First-principles data

We ran r²SCAN on delafossite YCuO2 (R-3m) (remark: without LO-TO splitting) and found that its maximum zone-center phonon frequency (no LO-TO splitting) is 679 cm^-1. We ran r²SCAN on Sc2InGaN4 (C2/m, #12) and found that its volumetric mass density is 6.079 g cm⁻³, its average nearest-neighbor distance is 2.206 Å, its a is 10.36 Å, its b lattice parameter is 3.194 Å, its lattice constant c is 5.549 Å and its lattice angle β of the conventional cell is 100.3 °. We ran LDA+U on LaGdCo6B4 (P6/mmm, #191) and found that its net magnetization is 0.6 Bohr magnetons per atom. When Ti3Te2Se (R32) is calculated with PBEsol, the arithmetic mean of the Voigt and Reuss shear moduli is 72.34 GPa, the Hill Young's modulus EH is 177.2 GPa, the elastic constant C11 is 161.5 GPa, the elastic constant C12 is 57.36 GPa, the elastic constant C13 is 79.72 GPa and the elastic constant C33 is 234.6 GPa. When TaNbW2C2 (P3m1, #156) is calculated with LDA+SOC, the density of states within about 0.2 eV of the Fermi energy is 0.351 states/eV per atom. When LiSc2AuO2Te2 (P-4m2) is calculated with LDA, the calculated band gap Eg is 0.0 eV. We ran r²SCAN on SrCu2 (P6/mmm, #191) and found that its product of resistivity and electron mean free path in the ab plane is 12.65 10⁻¹⁶ Ω m² and its ρλ product along [001] is 19.51 10⁻¹⁶ Ω m². We ran MACE-MPA-0 (machine-learned potential) on CoSb2 (I4/mcm, #140) and found that its bulk modulus B is 110 GPa. We ran PBEsol on Li2CdBr4 (P-42m, #111) and found that its atomic volume is 28 Å3/atom. When LuScTi4Co6 (I4/mmm, #139) is calculated with r2SCAN+rVV10, the heat of formation is -0.4 eV per atom. When B-Ta2O5 is calculated with r2SCAN+D3(BJ)-ATM, the atomic volume is 12 Å3/atom. In experiments on Ta2O5 (Pmmm), the volume is 12.73 Å³/atom (diffraction). We ran r²SCAN on MgSn2S3 (I4/mmm, #139) and found that its electron band mass is 0.35 m₀. When Ti2AlN MAX phase is calculated with r²SCAN, the resistivity ρ at 300 K is 18 micro-ohm cm. In experiments on it, the resistivity is 34.3 μΩ cm (211 MAX phase, 300 K, sample b, residual resistivity ratio 2.8). We ran rVV10 on WZrS2Se2 (P3m1) and found that its heat of formation is -0.9 eV per atom. We ran HSE06 on Cs2I2S5O (Cm, #8) and found that its heat of formation is -0.2 eV per atom. When Ta2WZrSe8 (P3m1) is calculated with rVV10, the atomic volume is 23 Å3/atom. When MgAg2SnSSe3 (Cm, #8) is calculated with ωB97X, the atomic volume is 27 Å3/atom. We ran r²SCAN on NbZrGe2As2 (P4mm, #99) (on the lattice of HfZrGe2As2) and found that its density of states within about 0.2 eV of the Fermi energy is 0.262 states/eV per atom. When Mg3Zn2S3Se2 (R3m, #160) (at 3 GPa) is calculated with PBEsol, the lowest Γ-point phonon frequency excluding acoustic modes (imaginary reported as negative) is 29.15 cm^-1, the mean clamped-ion dielectric constant is 5.259, the long-wavelength refractive index n∞ averaged over polarisation directions is 2.293 and the birefringence Δn (ne − no) is -0.076. We ran HSE06 on Ca4PbTe5 (I4/mmm, #139) (+5.4% shear strain between [100] and [001]) and found that its calculated band gap Eg is 1.7 eV. We ran HSE06 on Ge4S7O (P1, #1) and found that its calculated band gap Eg is 3.0 eV. When V3MoRu2 (P4/mmm) is calculated with LDA, the heat of formation is -0.2 eV per atom. We ran r²SCAN on GdIr2Ga2 (I4/mmm) and found that its isotropic aggregate VS is 2.175 km/s and its θD from elastic constants is 277.2 K. When Hf2MoIn (P4/mmm, #123) is calculated with r²SCAN, the density of states within about 0.2 eV of the Fermi energy is 0.509 states/eV per atom, the mean Fermi velocity ⟨vF⟩ is 4.447 10⁵ m/s, the Drude ħω_p (rms average over x, y and z) is 3.980 eV, the in-plane Drude plasma frequency is 4.119 eV, the c-axis Drude plasma frequency is 3.686 eV and the (ρλ)_avg over directions is 16.34 10⁻¹⁶ Ω m². When Ga4P3Sb (P-43m) is calculated with r²SCAN, the lowest Γ-point phonon frequency excluding acoustic modes (imaginary reported as negative) is 87.20 cm^-1, the directionally averaged lattice thermal conductivity κL at 300 K is 35.08 W/m-K and the orientation-averaged phonon thermal conductivity at 300 K for isotopically pure material is 36.55 W/m-K. We ran r2SCAN+rVV10 on HgMn3Se3Te (P3m1, #156) (remark: not the ground state) and found that its electron band mass is 0.07 m₀. When Ba2YO3F (P4/nmm, #129) is calculated with HSE06, the heat of formation is -3.3 eV per atom. When Nd2AuZnSi2 (P-6m2, #187) (at 2 GPa) is calculated with HSE06 (remark: doubtful: the run may have ended in a false, metastable or unconverged electronic or spin state), the net magnetization is 1.2 Bohr magnetons per atom. We ran HSE06 on KBiNb2O6 (P4mm, #99) and found that its bulk modulus B is 160 GPa. We ran PBEsol on Ca2HfZrSb2P2 (P2/m, #10) and found that its density of states within about 0.4 eV of the Fermi energy is 0.212 states/eV per atom, its arithmetic mean of the Voigt and Reuss shear moduli is 40.92 GPa, its Hill Young's modulus EH is 102.7 GPa, its maximum zone-centre vibrational frequency of the computational cell is 272.1 cm^-1, its alloy formation enthalpy from the P2/m parent compounds Ca2HfZrSb4 and Ca2HfZrP4 is 112.8 meV atom⁻¹ and its isotropic Poisson ratio (VRH) is 0.255. We ran r2SCAN+D3(BJ) on H3F2 (P1, #1) (at 6 GPa) and found that its a is 3.331 Å, its volumetric mass density is 1.882 g cm⁻³, its shortest H nearest-neighbour distance is 0.737 Å and its ΔV/V0 is -35.06 %. We ran LDA on Sr3Sc2O6 (I4/mmm, #139) and found that its electron band mass is 1.31 m₀.